Simulation summary

compound  space group  case  lab value  theory  volume [Å³/atom]
BeZn5S5Te  P3m1  -  -  MACE-MPA-0 (machine-learned potential)  20.6
cubic K$_2$SnBr$_6$  -  -  -  LDA  29.9
Ag2 Cu4 Ni1 Pt1  P4/mmm, tetragonal  (001) biaxial strain, ε = -1.2%  -  EAM (force field)  13.5
Hf1 Mo4 N6 Zr1  R3, rhombohedral  (0001) biaxial strain, ε = +1.6%  -  PET-OMat-S (machine-learned potential)  11.0
O3 Sc1 Y1  Pnma, orthorhombic  (001) biaxial strain, ε = +3%  -  MACE-MPA-0 (machine-learned potential)  13.0
Al2 N1 P1  P$\bar{6}$m2, hexagonal  -  -  PBE+D3(BJ)  16.0
I3 P3 Sb4  Pm, monoclinic  under 2 GPa  -  WC  27.5
Ag3 Cu1 Ni2 Sn2  Pm, monoclinic  -1% uniaxial deformation along [001]  -  PBEsol  15.5
Ge1 Mg2 O6 Sn1  R3, rhombohedral  -  -  AM05  10.7
cubic TiO$_2$  Fm$\bar{3}$m, cubic  -  TiO2 (P42/mnm): volume 10.38 Å³/atom (diffraction)  LDA  8.9
Ge3 Sn1  P6$_3$mc, hexagonal  -  -  PBEsol  25.7
Fe3 Si1  Pm$\bar{3}$m, cubic  -  Fe3 Si1 (Fm-3m): volume 11.24 Å³/atom (diffraction)  vdW-DF-C09  11.1
TiNiSb  F-43m  -  volume 16.87 Å³/atom (diffraction)  rSCAN  17.2
Al2 As1 P1  R3m, rhombohedral  -  -  PBE  22.2
Ag1 Co1 O4  Amm2, orthorhombic  -  -  PBE  10.8
Al1 In1 Se3  C2/m, monoclinic  -  -  SevenNet-0 (machine-learned potential)  25.0
TlCu7O4  P2/m  -  -  PBE  15.1
LaRu2P2  I4/mmm  +1.2% biaxial strain in the (110) plane  -  WC  17.6
Co1 Th1 Zn4  Cmcm, orthorhombic  -  -  r2SCAN  17.2
Al1 Ga1 In1 P3  Pmm2, orthorhombic  -  -  PET-OMat-S (machine-learned potential)  22.6
Si3 Sn1  P3m1, trigonal  -  -  r2SCAN  23.5
MoHfC2  P-3m1  -  -  LDA  11.4
Cd2HgZnS4  P3m1  P3m1 order with 10% unlike pairs  -  Stillinger-Weber (force field)  23.5
Ni1 Te2 Zn1  R3m, rhombohedral  -  -  SevenNet-0 (machine-learned potential)  26.2
TiWAl2Ni2  Imm2  -  -  MACE-MPA-0 (machine-learned potential)  13.3
Co3 Fe1 Ni2  P3m1, trigonal  -  -  PET-OMat-S (machine-learned potential)  10.9
Ge5 Si3  P3m1, trigonal  -3.6% uniaxial deformation along [0001]  -  PBEsol  21.3
Cu1 Ni2 Sn1  P$\bar{6}$m2, hexagonal  -  Cu1 Ni2 Sn1 (Fm-3m): volume 13.05 Å³/atom (diffraction)  PBEsol  14.8
HgZnSn2O6  R3  +1.2% biaxial strain in the (0001) plane  -  optB88-vdW  13.1
O2-LiCoO2  P63mc  -  LiCoO2 (R-3m): volume 8.04 Å³/atom (298 K, diffraction)  PBEsol  8.0
Ga1 La1 O4 Sr1  I4mm, tetragonal  -  -  PBEsol  13.2
B2 MgLu  Pm$\bar{3}$m, cubic  -  volume 25.89 Å³/atom (diffraction)  PET-OMat-S (machine-learned potential)  25.9